DFT results

Compound & Symmetry & Theory & Remark & ΔE_f [eV/atom] & experiment \\
\hline
Zn2GeSiN4 & Pc, no. 7 & DFT-PBE & - & -0.45 & - \\
ScSnGeSbSeS4 & P3m1, no. 156 & DFT (LDA) & doubtful: it includes the strain energy of another functional's geometry & -0.73 & - \\
Ca2PI & R-3m, no. 166 & PET-MAD-S 1.6 (machine-learned potential) & - & -1.70 & - \\
In2AlGaP3As & Pm, no. 6 & rSCAN & doubtful: it includes the strain energy of another functional's geometry & -0.46 & - \\
zinc-blende GaSb & - & SCAN & doubtful: it includes the strain energy of another functional's geometry & -0.15 & formation enthalpy = -41.9 kJ/mol \\
In2Al5GaAs8 & Imm2 & AM05 & doubtful: it includes the strain energy of another functional's geometry & -0.33 & - \\
In2Al4P3As3 & Cm, no. 8 & DFT-r2SCAN & - & -0.57 & - \\
chalcopyrite AgGaSe2 & I-42d & DFT (LDA) & - & -0.41 & formation enthalpy = -239.4 kJ/mol (298 K, EMF) \\
Fe3NiB2 & Fmm2, no. 42 & PET-OMat-S (machine-learned potential) & - & -0.27 & - \\
Fe3CoNi2Sn6 & Cmmm, no. 65 & MACE-MPA-0 (machine-learned potential) & - & -0.09 & - \\
Ni2B & I4/mcm, no. 140 & PBE+rVV10L & doubtful: it includes the strain energy of another functional's geometry & -0.30 & formation enthalpy = -63.8 kJ/mol, or -0.22 eV/atom (tetragonal, 298 K) \\
GaAl2N2As & P21, no. 4 & PBE+D3(BJ) & doubtful: it includes the strain energy of another functional's geometry & -0.76 & - \\
Pt2SSe2Te & P3m1, no. 156 & PBE+D3(BJ) & - & -0.36 & - \\
ordered Sn0.5Ge0.5O2 & I41md, no. 109 & PBE+D3(BJ) & - & -1.53 & - \\
InS & P63/mmc, no. 194 & SevenNet-l3i5 (machine-learned potential) & doubtful: it includes the strain energy of another functional's geometry & -0.53 & InS (Pnnm): formation enthalpy = -138 kJ/mol \\
YNi2Pt3 & Cmmm & DFT-PBEsol & - & -0.60 & - \\